Q: What does HSE give for Ti3IrPd2Ge2Si (space group No. 38) (remark: doubtful: it includes the strain energy of another functional's geometry)?
A: The formation energy is -0.86 eV/atom.

Q: What does rev-vdW-DF2 give for Mo3VS7Te (space group No. 6)?
A: The formation energy is -0.92 eV/atom.

Task: estimate the SevenNet-l3i5 (machine-learned potential) result for TiIr3Ga2 (space group No. 123) (under 5 GPa pressure).
Answer: polycrystalline shear modulus in the Voigt-Reuss-Hill approximation 48.66 GPa, Hill-averaged Young's modulus 137.0 GPa, elastic stiffness coefficient c11 315.3 GPa, elastic stiffness coefficient c12 216.2 GPa, elastic stiffness coefficient c13 213.5 GPa and elastic stiffness coefficient c33 301.2 GPa

Q: What does PET-OMat-S (machine-learned potential) give for TaPd2Cu (space group No. 123)?
A: The mean atomic volume is 15.0 Å3/atom.

Measurements on LaCuSO (P4/nmm) find a volume of 17.00 Å³/atom (diffraction).
Task: estimate the r²SCAN result for LaCuSO (space group No. 160).
Answer: mean atomic volume 22.6 Å3/atom

Task: estimate the GGA-PBEsol result for Cu3IrZn8 (space group No. 221).
Answer: lowest q = 0 optical phonon frequency ν_opt (minus sign if imaginary) 54.60 cm⁻¹

Task: estimate the PET-OMat-S (machine-learned potential) result for Hf3InC (space group No. 63) (remark: without LO-TO splitting).
Answer: highest Γ-point phonon frequency 586 cm⁻¹

Q: What does r²SCAN give for Ta2FeSi2 (space group No. 127) (under 6 GPa pressure)?
A: The computed band gap Eg is 0.00 eV.

Task: estimate the LDA result for FePd7 (space group I4/mmm).
Answer: magnetization M 0.00 μB/atom

Q: What does HSE give for CuGaSi2O6 (space group No. 146) ((0001)-plane biaxial strain: -2%)?
A: The computed Eg^dir is 2.806 eV, the strain energy is 13.08 meV atom⁻¹ and the average in-plane stress (tensile positive) is -11.62 GPa.

Task: estimate the r²SCAN result for Al3In3P2N3Sb (space group Pmm2) (-0.5% biaxial strain in the (100) plane).
Answer: electronic density of states near the Fermi level (within about 0.4 eV) 0.222 states/eV per atom, strain energy 0.483 meV atom⁻¹ and average in-plane stress (tensile positive) -0.804 GPa

Experimentally, unstrained CaAl2S4 (Fddd) has a band gap of 4.63 eV (single crystal, 300 K, optical energy gap).
Q: What does GW (G0W0@r2SCAN) give for calcium thioaluminate (space group No. 97) (uniaxial strain ε = -0.8% along [100])?
A: The computed band gap Eg is 5.39 eV.